At the DFT-PBEsol level, HfSnO<sub>4</sub> [#166] (at 20 GPa) shows an a-axis lattice constant of 3.443 Å, a c-axis lattice parameter of 17.59 Å, a D<sub>calc</sub> of 9.964 g/cm3, an average nearest-neighbor distance of 2.125 Å, a shortest bond length from Sn to its first coordination sphere of 2.127 Å and a longest Sn bond length in the first coordination shell of 2.187 Å.
At the GFN1-xTB (tight binding) level, Ag<sub>5</sub>FBr<sub>4</sub> [#139] shows a calculated lowest direct bandgap of 1.777 eV.
According to PET-OMAD-S (machine-learned potential), Mg2AsBr [R-3m] (+1% biaxial strain in the (10-10) plane) has an E(ε) − E(0) of 0.698 meV atom⁻¹ and an average in-plane stress (σ<sub>xx</sub> + σ<sub>yy</sub>)/2 (tensile > 0) of 0.527 GPa.
At the DFT (LDA) level, Zn<sub>6</sub>SnO<sub>8</sub> [#225] shows a bulk modulus K of 169 GPa.
According to PET-OMat-S (machine-learned potential), RbAg<sub>3</sub>BrICl<sub>2</sub> [#123] has a second-order elastic constant C<sub>44</sub> of 4.04 GPa.
At the PET-OMat-S (machine-learned potential) level, TiV<sub>2</sub>NbO<sub>8</sub> [#12] (+0.5% biaxial strain in the (010) plane) shows an E(ε) − E(0) of 0.470 meV atom⁻¹ and an average in-plane stress (σ<sub>xx</sub> + σ<sub>yy</sub>)/2 (tensile > 0) of 1.380 GPa.
At the SevenNet-l3i5 (machine-learned potential) level, a sheet of NiSe shows a minimum optical phonon frequency ω<sub>min</sub> at the Γ point (imaginary modes negative) of 66.23 1/cm.
At the DFT (LDA) level, YGaAl2N4 [P-42m] shows a direction-averaged hole mass m<sub>h</sub> (harmonic mean) of 1.576 m₀.
According to DFT-PBEsol, La<sub>3</sub>FeAl<sub>2</sub>O<sub>9</sub> [#65] (+4.5% biaxial strain in the (001) plane, other dimensions held) has an average nearest-neighbor distance of 2.072 Å, a shortest bond length from Fe to its first coordination sphere of 1.881 Å and a longest Fe bond length in the first coordination shell of 2.048 Å.
At the DFT-PBE level, CaYGaO4 [I4mm] shows a formation energy per atom of -2.7 eV per atom.
According to rigid-ion Morse (force field), rutile germanium dioxide (+1.6% biaxial strain in the (001) plane) has a volume of 10 A^3/atom. Experiment gives unstrained GeO2 (P42/mnm) a volume of 9.26 Å³/atom (diffraction).
According to GFN1-xTB (tight binding), HfZr3S8 [P-42m] (at 3 GPa) has a calculated VBM–CBM gap of 0.6 eV.
At the PET-OMat-S (machine-learned potential) level, SnIn<sub>2</sub>Se<sub>4</sub> [#119] shows a volume of 27 A^3/atom.
According to DFT-r2SCAN, lanthanum monotelluride [#186] has a volume of 45 A^3/atom. In the lab, LaTe (Fm-3m) shows a volume of 33.32 Å³/atom (diffraction).
At the DFT (LDA) level, CdHgZnS<sub>3</sub> [#44] (+4.5% shear strain between [001] and [100]) shows an average nearest-neighbor distance of 2.408 Å, a shortest bond length from S to its first coordination sphere of 2.315 Å and a longest S bond length in the first coordination shell of 2.516 Å.
At the GFN1-xTB (tight binding) level, rhombohedral Bi2Se3 [R-3m] (-1% biaxial strain in the (0001) plane) shows a volume of 25 A^3/atom. Experimentally, unstrained Bi2Se3 (R-3m) has a volume of 28.38 Å³/atom (diffraction).